Formula, Space group, Case, Method, Remark, Result, lab value
monoclinic Ge₅Si₉C₂, "Pm, monoclinic", "neutral silicon on the germanium site (Si_Ge) (next to 2 Ge and 2 Si), 32-atom cell, from the pure elements", HSE06, doubtful: it includes the strain energy of another functional's geometry, defect formation energy -0.17 eV, -
orthorhombic La₄Ag₆CuNi, "Fmm2, orthorhombic", -, r2SCAN, -, density of states within about 0.4 eV of the Fermi level 0.693 states/eV per atom, -
ThSi2-type YSi₂, "I4₁/amd, tetragonal", -, r2SCAN, -, volume 19.2 Å³ per atom, YSi2 (P6/mmm): volume 17.53 Å³/atom (diffraction)
tetragonal Ag₃Cu₄, "I4/mmm, tetragonal", "platinum on the silver site (Pt_Ag) (12-fold site), 1 in 15", r2SCAN, -, density of states within about 0.4 eV of the Fermi level 0.276 states/eV per atom, -
cubic Pd₆BiO₈, "Fm3̄m, cubic", "neutral palladium vacancy defect (Vac_Pd), 30-atom cell, from the pure elements", PBEsol, -, defect formation energy 0.67 eV, -
Pb5Se2Te3, R-3m, "(11-20) surface, 4.5 Å film", HSE06, -, calculated smallest direct gap 1.823 eV, -
tetragonal Fe₃Co₄Al, "P4/mmm, tetragonal", "manganese on the cobalt site (Mn_Co), 1 in 16", PBEsol, -, substitution energy 0.46 eV, -
B20 CoSi, P213, "Bi substituting for Co, 1 in 16", OFR2, -, substitution energy 8.24 eV, -
tetragonal Mn₅Fe₂Ni₃, "P4/mmm, tetragonal", -, PBEsol, -, lowest optical phonon at the zone centre (negative if imaginary) 93.19 cm⁻¹, -
orthorhombic Pb₄SnSe₅, "Immm, orthorhombic", "(100) face, 8.6 Å film", r2SCAN, -, ionization potential 4.62 eV, -
tetragonal TaNb₂Ge₂, "P4/mbm, tetragonal", "(100) face, 10.2 Å film", r2SCAN, -, work function 4.30 eV, -
Hf2AlGe4, P-4m2, "Mo substituting for Hf, 1 in 8", PBEsol, -, density of states within about 0.4 eV of the Fermi level 0.288 states/eV per atom, -
orthorhombic CdHg₃Zn₄Te₈, "Pmm2, orthorhombic", "neutral tellurium vacancy defect (Vac_Te) (next to 4 Zn), 32-atom cell, from the pure elements", r2SCAN, -, defect formation energy 3.48 eV, -
Cd3Zn3S4Se2, C2, -, Stillinger-Weber (force field), -, lowest optical phonon at the zone centre (negative if imaginary) 95.72 cm⁻¹, -
Zr4InC2S, P-6m2, "(11-20) surface, 6.7 Å film", r2SCAN, -, work function 3.15 eV, -
trigonal Pt₂AuZn₇, "P3m1, trigonal", "nickel on the platinum site (Ni_Pt) (8-fold site), 1 in 6", optB88-vdW, doubtful: it includes the strain energy of another functional's geometry, substitution energy 1.20 eV, -